Simulation summary

vdW-DF3-opt1 run on LaFBr2 (R3m, No. 160) finished: CBM effective mass = 1.34 m₀
MACE-MPA-0+D3(BJ) (machine-learned potential) run on In2ZnCu2Se5 (Cm, No. 8) finished: mean atomic volume = 24.1 Å^3/atom
DFT (r2SCAN) run on In2B2NAs3 (Amm2, No. 38), pressurized to 9 GPa finished: computed Eg = 0.00 eV
DFT (r2SCAN) run on Ba2EuSb2 (P-3m1) finished: frequency of the lowest Γ-point optical mode (negative values denote imaginary frequencies) = 57.30 1/cm
DFT-PBEsol run on AgMgRbTe2 (I-4m2, No. 119) finished: frequency of the lowest Γ-point optical mode (negative values denote imaginary frequencies) = 47.20 1/cm, relative permittivity εr (electronic contribution, averaged over directions) = 6.415, directionally averaged long-wavelength refractive index = 2.533
DFT (LDA) run on CS2 (Cmce), +1.5% biaxial strain in the (010) plane (remark: doubtful: it relaxed to a cell whose proportions differ from the given one's by over 8%) finished: ⟨σ∥⟩ (tension positive) = 0.179 GPa
PET-OMat-S (machine-learned potential) run on Cr3NbC4 (Pm-3m, No. 221), under biaxial strain of -2% in the (001) plane finished: energy relative to the unstrained structure = 11.15 meV/atom, ⟨σ∥⟩ (tension positive) = -10.13 GPa
hybrid DFT (HSE06) run on NaRhF6 (R-3), +1% biaxial strain in the (0001) plane, other dimensions held finished: largest local spin magnetic moment μ_spin = 1.364 μ_B
DFT (r2SCAN) run on SbGa3N4 (Cm, No. 8) finished: mean first-shell distance at the Ga site = 1.896 Å
HSE06+D3(BJ) run on Pb2TeSe6 (P-31m, No. 162) finished: DOS within ~0.2 eV of EF = 0.432 states/eV per atom
DFT-PBEsol run on AlTi2C MAX phase, uniaxial [0001] strain of +2%, laterally clamped finished: DOS within ~0.2 eV of EF = 0.346 states/eV per atom, energy relative to the unstrained structure = 4.739 meV/atom, σ (uniaxial, tension positive) = 5.400 GPa
PET-OMat-S (machine-learned potential) run on Cu2Rh7Sr3 (R-3m, No. 166) finished: compression modulus = 112 GPa
hybrid DFT (HSE06) run on SiO2 (P1), -1% uniaxial strain along [100] finished: CBM effective mass = 0.58 m₀ [experiment: SiO2 (amorphous): electron mass 0.5 m_e (film, tunnelling effective mass, thermally grown thin oxide, Fowler-Nordheim tunnelling)]
r2SCAN+D3(BJ) run on C24Cl16N2 (P21/c, No. 14) finished: formation energy = -0.04 eV atom⁻¹
r2SCAN+D3(BJ) run on C7H3F2P (P21/m, No. 11) finished: CBM effective mass = 2.68 m₀
r2SCAN+D3(BJ) run on Sb2O3 (C2/m) finished: E_onset (α = 10 μm⁻¹) = 2.754 eV, optical reflectivity at a wavelength of 589 nm = 23.39 %, RI at 589 nm = 2.873, imaginary refractive index (589 nm) = 0.012, RI at 193 nm = 1.946, imaginary refractive index (193 nm) = 1.387 [experiment: Sb2O3 (valentinite): refractive index 2.35 (at 589 nm, orthorhombic)]
vdW-DF-C09 run on Mg4ZnTe5 (R-3m) finished: formation energy = -0.71 eV atom⁻¹
AM05 run on Co3RuGeSi3 (R3, No. 146), under biaxial strain of -1% in the (0001) plane (remark: doubtful: the smearing may have much effect on the result) finished: magnetic moment = 0.00 μ_B/atom
DFT (r2SCAN) run on Al3In5N4As4 (R3m, No. 160) finished: mass density = 5.400 g/cm^3, average distance from each atom to its closest neighbor = 2.258 Å, lattice parameter a = 3.776 Å, cell length c = 75.51 Å, average nearest-neighbor distance at the 4-coordinate In site = 2.361 Å
DFT (r2SCAN) run on InPd6La2 (P-3m1, No. 164) (remark: doubtful) finished: DOS within ~0.2 eV of EF = 0.336 states/eV per atom
MS-B86bl run on Ta5Sb (P-62m, No. 189) finished: mean atomic volume = 18.4 Å^3/atom
MS2 run on D019 SnV3, under biaxial strain of -0.5% in the (0001) plane finished: DOS within ~0.2 eV of EF = 1.125 states/eV per atom
GW (G0W0 from r2SCAN) run on Be3Hg2Se3Te2 (Cm, No. 8), uniaxial [010] strain of +2%, laterally clamped finished: computed Eg = 1.54 eV
DFT-PBEsol run on anatase HfO2 finished: computed Eg = 4.39 eV [experiment: HfO2 (monoclinic, P21/c): band gap 5.7 eV]
DFT-PBEsol run on YbRuIn2 (Cmcm) finished: computed Eg = 0.00 eV
hybrid DFT (HSE06) run on Zn2PN3 (Cmc21, No. 36), +1.2% [100] uniaxial strain finished: computed Eg = 4.14 eV [experiment: Zn2PN3 (Cmc21): optical gap 3.7 eV (at an unstated temperature, by diffuse reflectance spectroscopy, on a powder)]
DFT (r2SCAN) run on Ga8Mn3Hf (P3m1, No. 156), pressurized to 1.5 GPa finished: DOS within ~0.4 eV of EF = 0.389 states/eV per atom, spin polarization ratio near the Fermi energy = -9.35 %, largest local spin magnetic moment μ_spin = 3.933 μ_B
r2SCAN+D3(BJ)-ATM+SOC run on Hf5C4O (R-3m), -3% uniaxial strain along [11-20] finished: DOS within ~0.2 eV of EF = 0.269 states/eV per atom
PET-OMAD-S (machine-learned potential) run on V2HfC2 (R-3m, No. 166), -1.5% [11-20] uniaxial strain finished: energy relative to the unstrained structure = 2.722 meV/atom, σ (uniaxial, tension positive) = -5.197 GPa
TM run on YTi2Co2 (I4/mmm) finished: computed Eg = 0.00 eV
DFT (r2SCAN) run on Cs2Ge2Se5 (P21/c) finished: formation energy = -0.85 eV atom⁻¹
DFT (r2SCAN) run on InCoMn (I4mm, No. 107) finished: DOS within ~0.2 eV of EF = 0.244 states/eV per atom, mean magnitude of the group velocity on the Fermi surface = 7.684 10⁵ m/s, spin polarization ratio near the Fermi energy = 36.85 %, largest local spin magnetic moment μ_spin = 3.712 μ_B, orbital moment of the most magnetic element = 0.015 μ_B